First-principles data

PBE0@PBE predicts that GaB3N3P [Pmm2] has a calculated band-gap energy of 3.0 eV.
PBE0@PBE predicts that In2Ga3B3N8 [Pm, No. 6] has a calculated band-gap energy of 2.2 eV.
HSEsol predicts that Ca2ScNbO6 [P4/mmm] (at 1.5 GPa) has a calculated band-gap energy of 2.6 eV.
DFT (PBEsol) predicts that TaNbN2 [P3m1, No. 156] (+2% [11-20] uniaxial strain, lateral dimensions fixed) has a calculated band-gap energy of 0.0 eV.
DFT (PBEsol) predicts that barium chloride [Pnma, No. 62] (biaxially strained by -0.75% in the (100) plane) has a calculated band-gap energy of 4.8 eV.
PBEsol+D3 predicts that Zn2STe [P3m1, No. 156] has a calculated band-gap energy of 0.3 eV. In experiments on ZnS0.5Te0.5 (alloy), the band gap is 2.36 eV.
optB88-vdW predicts that MoW3S8 [Imm2, No. 44] (biaxially strained by +0.8% in the (001) plane) has a calculated band-gap energy of 0.9 eV. In experiments on Mo0.25W0.75S2 (alloy, P63/mmc), the optical gap is 1.9 eV (1 layer, reflectance contrast at room temperature).
PBE+D3(BJ) predicts that cadmium telluride (+1% [111] uniaxial strain, lateral dimensions fixed) has a calculated band-gap energy of 0.6 eV. Experimentally, unstrained CdTe (cubic, F-43m) has a band gap of 1.44 eV (direct).
GW (G0W0@PBE) gives Ge4SSe2Te [Pm] (+4.5% uniaxial strain along [010]) a calculated band-gap energy of 0.7 eV.
HSEsol gives β-Mg3As2 [P-3m1] a calculated band-gap energy of 1.5 eV. When Mg3As2 (cubic, Ia-3) is measured, the band gap is 2.6 eV.
HSE06@PBE predicts that a freestanding sheet of YLuCl6 has a calculated band-gap energy of 6.8 eV.
AM05 gives α-lithium nitride (biaxially strained by -0.5% in the (0001) plane) a calculated band-gap energy of 1.0 eV. In the lab, unstrained Li3N (hexagonal alpha-Li3N, P6/mmm) shows a band gap of 2.18 eV (single crystal, optical measurement).
HSE03 predicts that 1T-MoTe2 [P-3m1] has a calculated band-gap energy of 0.0 eV. As measured, MoTe2 (2H, P63/mmc) has a band gap of 1.0 eV (bulk, indirect).
HSE06@PBE gives a freestanding sheet of SbNbC2 (uniaxial strain ε_yy = +1.2%, y in-plane and ⊥ shortest lattice vector) a calculated band-gap energy of 1.3 eV.
GFN1-xTB (tight binding) predicts that SnSi4Ge5 [I-4m2, No. 119] (biaxially strained by -1.5% in the (001) plane) has a calculated band-gap energy of 0.2 eV.
DFT (PBEsol) predicts that cubic indium nitride (biaxially strained by -2% in the (001) plane) has a calculated band-gap energy of 0.0 eV. In experiments on unstrained InN (zincblende, F-43m), the band gap is 0.61 eV (direct).
r2SCAN meta-GGA gives tantalum pentoxide [Pmm2, No. 25] (biaxially strained by -2% in the (001) plane) a calculated band-gap energy of 2.6 eV. As measured, unstrained Ta2O5 (phase not stated) has a band gap of 3.9 eV.
DFT-LDA predicts that Pb2SSe [R-3m, No. 166] (remark: doubtful: the gap is so narrow that the bands may be crossed or inverted) has a calculated band-gap energy of 0.0 eV. Measurements on PbS0.5Se0.5 (alloy, Fm-3m) find a band gap of 0.33 eV (300 K).
r2SCAN meta-GGA gives Cd4ZnHgTe6 [Pm, No. 6] (under uniaxial strain of +0.75% in the [010] direction) a calculated band-gap energy of 0.8 eV.
r2SCAN+D3(BJ) gives In7AlP6Sb2 [Pm, No. 6] (remark: doubtful: the gap is so narrow that the bands may be crossed or inverted) a calculated band-gap energy of 0.0 eV.
HSE06 hybrid DFT predicts that HfO2 [P-3m1] has a calculated band-gap energy of 6.2 eV. In experiments on HfO2 (phase not stated), the band gap is 5.8 eV (approximate).
HSEsol gives YScAl2O6 [P-3m1, No. 164] (in the YLuAl2O6 lattice) a calculated band-gap energy of 5.2 eV.
DFT-LDA predicts that Ca2TiSnO6 [I4/m] has a calculated band-gap energy of 3.1 eV.
DFT (PBE) predicts that CoNiAl2 [P4/mmm, No. 123] (under biaxial strain of -3.6% in the (110) plane, other dimensions fixed) has a calculated band-gap energy of 0.0 eV.